LiNbO3-type MgTiO3 (R3c) by WC -> theoretical band gap 3.4 eV [measured: MgTiO3 (geikielite, R-3): band gap = 3.7 eV]
rhombohedral SrAg$_2$Ga (R$\bar{3}$m), -1.6% uniaxial strain along [1-100] by hybrid DFT (HSE06) -> theoretical band gap 0.0 eV
rhombohedral ordered Cd$_{0.2}$Zn$_{0.8}$Se (R3m), -2.25% biaxial strain in the (0001) plane by DFT (r2SCAN) -> theoretical band gap 1.3 eV [measured: Cd0.2Zn0.8Se (alloy, zincblende, F-43m): band gap = 2.37 eV (film, 300 K, spectroscopic ellipsometry)]
rhombohedral BiSbAs$_2$ (R3m), +0.5% uniaxial strain along [1-100] by rVV10 -> theoretical band gap 0.0 eV
tetragonal Nb$_8$Ag (I4/mmm) by PBEsol+DMFT -> theoretical band gap 0.0 eV
rhombohedral Ga$_2$O$_3$ (gallia) (R$\bar{3}$), at 6 GPa by rVV10 -> theoretical band gap 3.0 eV [measured: Ga2O3 (monoclinic, C2/m) at ambient pressure: band gap = 4.9 eV]
RbLiCdO2 (C2/m), +1% biaxial strain in the (001) plane by r2SCANh -> theoretical band gap 2.4 eV
tetragonal strontium hafnium oxide (I4/mcm), +1.5% biaxial strain in the (110) plane, other dimensions held by LC-ωPBE -> theoretical band gap 11.1 eV [measured: unstrained SrHfO3 (cubic perovskite, Pm-3m): band gap = 6.1 eV]
rhombohedral MgBi$_2$Te$_4$ (R$\bar{3}$m) by DD-RSH-CAM -> theoretical band gap 1.1 eV
orthorhombic indium(II) sulfide by AM05 -> theoretical band gap 0.8 eV [measured: band gap = 2.11 eV (orthorhombic, single crystal, 10 K, optical absorption)]
L12 Pt3Pb (Pm-3m) by HISS+SOC -> theoretical band gap 0.0 eV
rhombohedral CaZnBr$_2$ (R$\bar{3}$m) by evGW0@r2SCAN -> theoretical band gap 4.8 eV
L10 AgPd (P4/mmm), 1 + 1 superlattice by hybrid DFT (HSE06) -> theoretical band gap 0.0 eV
cubic ordered MgS$_{0.25}$Se$_{0.75}$ (Pm$\bar{3}$m), at 3 GPa by GLLB-SC -> theoretical band gap 4.2 eV
tetragonal LiSrSb (P4/nmm) by HISS+SOC -> theoretical band gap 1.3 eV
hexagonal RbSrCO$_3$F (P$\bar{6}$m2) by vdW-DF3-opt2 -> theoretical band gap 3.9 eV
monoclinic BaCaSnF$_8$ (Cm) by hybrid DFT (HSE06) -> theoretical band gap 6.7 eV
tetragonal Fe$_2$PtPd (P4/mmm), +2.4% biaxial strain in the (001) plane, other dimensions held by DFT (LDA) -> theoretical band gap 0.0 eV
monoclinic Ta$_2$Nb$_2$Pt (Cm), +1.2% uniaxial strain along [010] by r2SCAN+SOC -> theoretical band gap 0.0 eV
orthorhombic TiWCoCu (Pmmm), +2% uniaxial strain along [001] by HISS -> theoretical band gap 0.0 eV
orthorhombic RbBeBr$_3$ (Cmc2$_1$) by GW (G0W0 from HSE06) -> theoretical band gap 7.1 eV
Ra2MgF6 (I4/mmm) by OFR2 -> theoretical band gap 6.7 eV
tetragonal AgCu$_8$ (I4/mmm), +2.4% biaxial strain in the (001) plane, other dimensions held by HSEsol -> theoretical band gap 0.0 eV
orthorhombic CaMgSe$_2$ (Cmcm) by DD-r2SCANH -> theoretical band gap 4.0 eV
trigonal ZnCd$_2$Se$_3$ (P3m1), -1% uniaxial strain along [0001] by DFT (LDA) -> theoretical band gap 0.5 eV [measured: unstrained ZnCd2Se3 (alloy, P63mc): band gap = 1.99 eV (295 K, photoluminescence)]
Ga3AlPAs3 (Pmm2) by hybrid DFT (HSE06) -> theoretical band gap 1.9 eV
cubic Bi$_3$InO (Pm$\bar{3}$m) by hybrid DFT (HSE06) -> theoretical band gap 0.0 eV
monoclinic ScAlBi$_2$O$_6$ (Cm) by sX-LDA -> theoretical band gap 3.1 eV
orthorhombic InGaO$_3$ (Cmc2$_1$), +1.5% uniaxial strain along [100], other dimensions held by HSE06+D3(BJ) -> theoretical band gap 3.3 eV [measured: unstrained InGaO3 (β-Ga2O3 type, C2/m): band gap = 3.3 eV (approximate)]
trigonal BaLaZnIn$_3$ (P3m1) by DFT-PBEsol -> theoretical band gap 0.0 eV
tetragonal NbW$_2$Au$_3$ (P4/mmm), on the lattice of NbW2Ir3 by hybrid DFT (HSE06) -> theoretical band gap 0.0 eV
tetragonal CuAgZnGeS$_4$ (I$\bar{4}$) by HISS -> theoretical band gap 2.3 eV